Calculated properties

compound & space group & system & method & remark & result & experimental value \\
\hline
Y2ZnSi2 & Immm & - & DFT-PBEsol & - & longitudinal acoustic velocity (polycrystalline average) 5.780 km s⁻¹; shear sound speed (polycrystalline) 3.422 km s⁻¹; elastic-constant Debye temperature T$_{D}$ 418.5 K & - \\
BaSnO$_{3}$ & R$\bar{3}$c, no. 167 & cell parameters taken from PbSnO$_{3}$ & DFT-PBEsol & - & lowest q = 0 optical phonon frequency ν$_{opt}$ (minus sign if imaginary) -29.20 cm⁻¹; orientationally averaged electronic relative permittivity ε$_{r}$,∞ 4.744; directionally averaged long-wavelength refractive index 2.178 & BaSnO3 (Pm-3m): refractive index = 2.07 (single crystal, at 800 nm, melt-grown, ellipsometry); unstrained BaSnO3 (cubic perovskite, Pm-3m): electronic permittivity = 4.3 (single crystal, 300 K, spectroscopic ellipsometry) \\
chalcopyrite CdSnAs$_{2}$ & - & - & DFT-PBEsol & doubtful: differences from other cells or methods may come from unequal k-meshes, smearings or other settings; without LO-TO splitting & ω$_{max}$(Γ) 223 cm⁻¹ & - \\
SnS$_{2}$ & Fd$\bar{3}$m, no. 227 & under uniaxial strain of -1.2% in the [001] direction & DFT-PBEsol & without LO-TO splitting & ω$_{max}$(Γ) 316 cm⁻¹ & unstrained SnS2 (P-3m1): highest zone-centre phonon = 339 cm⁻¹ (single crystal, room-temperature far-infrared reflectivity) \\
Zr$_{2}$Nb & I4/mmm, no. 139 & - & WC & - & electronic density of states near the Fermi level (within about 0.2 eV) 1.651 states/eV per atom; mean Fermi speed 3.491 10⁵ m/s & - \\
LuScInF$_{7}$ & Amm2, no. 38 & - & DFT-r2SCAN & - & crystallographic density D$_{x}$ 5.069 g/cc; average nearest-neighbor distance 2.170 Å; unit cell dimension a 4.178 Å; b 6.716 Å; c lattice constant 10.92 Å; average distance d$_{avg}$ from Sc to the 7 nearest atoms 2.098 Å & - \\
Si$_{4}$C$_{3}$Ge & P$\bar{4}$3m, no. 215 & ε$_{biax}$ = +3% in the (001) plane & PBEsol+D3(BJ) & - & calculated bandgap energy 0.00 eV & - \\
CaAuZn2Pb & I4mm & - & DFT-PBEsol & - & electronic density of states near the Fermi level (within about 0.2 eV) 0.416 states/eV per atom; G$_{H}$ 13.66 GPa; VRH-averaged elastic modulus E 37.90 GPa; elastic modulus C$_{11}$ 62.94 GPa; elastic modulus C$_{12}$ 57.87 GPa; elastic modulus C$_{13}$ 43.80 GPa & - \\